Calculated properties

Ta3VSe10 (Cm) by PBEsol → V/N 28.1 Å^3/atom
Ca2Hg3Ge (R-3m) by PBE → lattice parameter along the a axis 5.888 Å, c-axis length 15.15 Å, density ρ 8.264 g/cm^3, average nearest-neighbour interatomic distance 3.131 Å, minimum first-shell distance around Ge 3.044 Å, first-shell Ge bond distance (max.) 3.044 Å
Hf4CN2 (I-4m2), -0.8% biaxial strain in the (100) plane by PBEsol → V/N 13.1 Å^3/atom
Ni6PbSb (P4/mmm) by PBE → lattice parameter along the a axis 3.772 Å, c-axis length 7.541 Å, density ρ 10.54 g/cm^3, average nearest-neighbour interatomic distance 2.633 Å
ZnO (F-43m), shear strain of +3.6% between the [001] and [110] directions by PBEsol → calculated band gap 0.55 eV; vs measured: unstrained ZnO (zinc blende, F-43m): band gap = 3.27 eV
NbMoS4 (P-6m2), +4.5% (0001) biaxial strain, out-of-plane dimension fixed by PBE → density of states within about 0.2 eV of the Fermi energy 0.484 states/eV per atom
Zr3Mo2N5 (R-3m) by PET-OMat-S (machine-learned potential) → V/N 11.3 Å^3/atom
HfMoCN (P-6), at a pressure of 12 GPa by r2SCAN → density of states within about 0.4 eV of the Fermi energy 0.283 states/eV per atom
Hg3ZnTe4 (P-4m2), +2.4% isotropic strain within the (001) plane by LDA → lowest q = 0 optical phonon frequency ν_opt (minus sign if imaginary) 21.47 cm-1
Co2P (Fm-3m), +0.75% isotropic strain within the (001) plane by PBEsol → density ρ 7.394 g/cm^3, average nearest-neighbour interatomic distance 2.214 Å, minimum first-shell distance around P 2.214 Å, first-shell P bond distance (max.) 2.214 Å, strain perpendicular to the (001) plane -0.428 %; vs measured: unstrained Co2P (Pnma): density = 7.55 g/cm³ (theoretical density)
NiSbTe4 (P2/m) by PBE+D3(BJ) → V/N 25.9 Å^3/atom
TiSiO4 (Cmmm) by r2SCAN (remark: doubtful: it includes the strain energy of another functional's geometry) → formation enthalpy -2.98 eV per atom
AgAl4 (P-6m2), +2% biaxial strain in the (11-20) plane by PBEsol → strain perpendicular to the (11-20) plane -2.380 %
GePb3C3Sn (Pm), -1% isotropic strain within the (100) plane by MACE-MPA-0 (machine-learned potential) → V/N 20.9 Å^3/atom
Cs2AgScCl6 (P-3m1) by PBEsol → direction-averaged hole mass mh (harmonic mean) 5.411 m0
MgGeN2 (R3m) by WC → lowest q = 0 optical phonon frequency ν_opt (minus sign if imaginary) 146.4 cm-1
Ge5Si3 (P3m1), uniaxially strained by -1.6% along [11-20] by PBEsol → calculated band gap 0.00 eV
Zr2TiPtSi4 (Pm), -3% isotropic strain within the (001) plane by r2SCAN → density of states within about 0.2 eV of the Fermi energy 0.444 states/eV per atom, strain energy Es 22.60 meV/atom, ⟨σ∥⟩ (tension positive) -6.903 GPa
Pd5PtGeSi2 (Amm2) by PET-OMat-S (machine-learned potential) → lowest q = 0 optical phonon frequency ν_opt (minus sign if imaginary) 54.83 cm-1
Hf2ZrSnO8 (R3m) by SevenNet-l3i5 (machine-learned potential) → formation enthalpy -2.89 eV per atom
cubic perovskite SrSnO3, uniaxially strained by -1% along [111] by TPSS → V/N 13.6 Å^3/atom; vs measured: unstrained SrSnO3 (Pnma): volume = 13.07 Å³/atom (diffraction)
NbWSSe3 (P3m1) by optB88-vdW → V/N 21.4 Å^3/atom
Ag3Cu3Al2 (Pmm2) by PBE+SOC (remark: doubtful: it includes the strain energy of another functional's geometry) → formation enthalpy -0.02 eV per atom
GaBAsSb (Immm) by r2SCAN → density of states within about 0.2 eV of the Fermi energy 0.389 states/eV per atom, average electron speed at the Fermi level 9.739 10⁵ m/s
rutile MnF2, +3.6% (001) biaxial strain, out-of-plane dimension fixed by SCAN (remark: not the ground state) → net magnetic moment μ 1.67 μB/atom
Ge (I4/mmm) by PBE → V/N 25.6 Å^3/atom; vs measured: Ge (Fd-3m): volume = 22.63 Å³/atom (diffraction)
B2 CsCl, +0.75% isotropic strain within the (110) plane by PBE → lowest q = 0 optical phonon frequency ν_opt (minus sign if imaginary) 69.34 cm-1, mean high-frequency relative permittivity 2.725; vs measured: unstrained CsCl (Pm-3m): electronic permittivity = 2.6 (square of refractive index)
RbLaSn2O6 (P4/mmm), at the lattice parameters of RbLaTi2O6 by PBE → average nearest-neighbour interatomic distance 2.128 Å, Sn-site bond length averaged over the 6 nearest neighbours 1.995 Å
AlB2N2P (P3m1) by PBEsol (remark: doubtful) → static εr 10.6
Ta2Mo2GeSi7 (P4mm) by PBEsol (remark: doubtful: it includes the strain energy of another functional's geometry) → formation enthalpy -0.51 eV per atom
HfZrN2 (P3m1) by PBE (remark: doubtful: it includes the strain energy of another functional's geometry) → formation enthalpy -1.92 eV per atom
B2 NiMn (Pm-3m) by r2SCAN → net magnetic moment μ 2.39 μB/atom